Mn₄Ta₂O₉ (space group Cc, #9)
functional: HSE06 hybrid DFT
calculated band gap: 3.99 eV
experiment: Mn4Ta2O9 (P-3c1): band gap 3.5 eV (powder, UV-vis diffuse reflectance)

Pt₃ZnB (space group R3̄m, #166)
functional: r2SCAN meta-GGA
states at the Fermi level per eV per atom of its element (Pt 5d): 0.14
states at the Fermi level per eV per atom of its element (Zn 3d): 0.002
states at the Fermi level per eV per atom of its element (B 2p): 0.16